Calculated properties

Task: estimate the rev-vdW-DF2 result for ordered SnS1.5Se0.5 [Cm].
Answer: volume 23.9 Å³ per atom

Task: estimate the PET-OMAD-S (machine-learned potential) result for In2AlAsSb2 [Imm2].
Answer: volume 30.3 Å³ per atom

Task: estimate the rigid-ion Morse (force field) result for GeSi2O6 [C2].
Answer: volume 13.7 Å³ per atom

Q: What does GFN1-xTB (tight binding) give for Sn3GeSi8 [Cm]?
A: The volume is 24.4 Å³ per atom.

Q: What does GGA-PBEsol give for ordered Hf0.5Ti0.5Ge [P21/m]?
A: The volume is 16.8 Å³ per atom.

Task: estimate the MACE-MPA-0 (machine-learned potential) result for FeWCoNi [Cmme].
Answer: volume 11.8 Å³ per atom

Task: estimate the PBE+D3(BJ) result for TiSSe [P3m1].
Answer: volume 19.3 Å³ per atom

Task: estimate the GGA-PBEsol result for RhCo [R-3m].
Answer: volume 12.2 Å³ per atom

When ReO3 (Pm-3m) is measured, the volume is 13.02 Å³/atom (diffraction).
Task: estimate the MACE-MPA-0 (machine-learned potential) result for ReO3 [R-3m].
Answer: volume 13.6 Å³ per atom

Q: What does r²SCAN give for Si4Sn3Ge [P-43m]?
A: The volume is 25.7 Å³ per atom.

Task: estimate the PET-OMat-S+D3(BJ) (machine-learned potential) result for ZrS2 [P-3m1].
Answer: volume 21.8 Å³ per atom

Experiment gives Li (Im-3m) a volume of 21.61 Å³/atom (293 K, diffraction).
Task: estimate the GGA-PBE result for body-centered cubic Li.
Answer: volume 20.4 Å³ per atom

When HfRh3 (Pm-3m) is measured, the volume is 14.96 Å³/atom (diffraction).
Q: What does SevenNet-0 (machine-learned potential) give for Cu3Au-type HfRh3?
A: The volume is 15.5 Å³ per atom.

Q: What does GGA-PBEsol give for MoGeSi [Pnma]?
A: The volume is 14.8 Å³ per atom.

In the lab, YPO4 (I41/amd) shows a volume of 11.87 Å³/atom (diffraction).
Q: What does GGA-PBEsol give for xenotime YPO4 [I41/amd]?
A: The volume is 11.9 Å³ per atom.

Q: What does GGA-PBE give for RuWO5 [Pm]?
A: The volume is 13.2 Å³ per atom.

Q: What does GGA-PBEsol give for KRb5F6 [C2/m]?
A: The volume is 21.5 Å³ per atom.

Task: estimate the r²SCAN+rVV10 result for YInN2 [P4/mmm].
Answer: volume 13.7 Å³ per atom

Q: What does GFN1-xTB (tight binding) give for InGa2Al3As6 [Cm]?
A: The volume is 22.9 Å³ per atom.

Q: What does rigid-ion Morse (force field) give for Mn2NiO3 [P-3m1]?
A: The volume is 10.3 Å³ per atom.

Experiment gives GaLaO3 (R-3c) a volume of 11.91 Å³/atom (diffraction).
Q: What does MACE-MPA-0 (machine-learned potential) give for rhombohedral GaLaO3 [R-3c]?
A: The volume is 12.1 Å³ per atom.

Q: What does GGA-PBE give for KLaHf2O6 [Imm2]?
A: The volume is 14.0 Å³ per atom.

Q: What does EAM (force field) give for TaW5 [P2/m]?
A: The volume is 16.1 Å³ per atom.

Q: What does rev-vdW-DF2 give for GePBr [C2]?
A: The volume is 27.7 Å³ per atom.

Q: What does PET-OMAD-S (machine-learned potential) give for In3Al2N5 [Cm]?
A: The volume is 13.3 Å³ per atom.

Task: estimate the SevenNet-0 (machine-learned potential) result for ordered Ta0.25Nb0.75N [P-6m2].
Answer: volume 10.9 Å³ per atom

Q: What does GGA-PBEsol give for CaPbZrTiO6 [Pm]?
A: The volume is 13.3 Å³ per atom.

Q: What does GGA-PBEsol give for ordered GaSb0.75As0.25 [P-43m]?
A: The volume is 27.0 Å³ per atom.

Q: What does GGA-PBEsol give for BiSbSeTe2 [Cm]?
A: The volume is 30.7 Å³ per atom.

Measurements on YNbO4 (C2/c) find a volume of 12.36 Å³/atom (diffraction).
Task: estimate the GGA-PBEsol result for YNbO4 [P21].
Answer: volume 11.8 Å³ per atom

Q: What does GGA-PBE give for InTaO2S2 [Cmmm]?
A: The volume is 17.0 Å³ per atom.

Q: What does GGA-PBE give for MgZrN2 [R-3m]?
A: The volume is 11.6 Å³ per atom.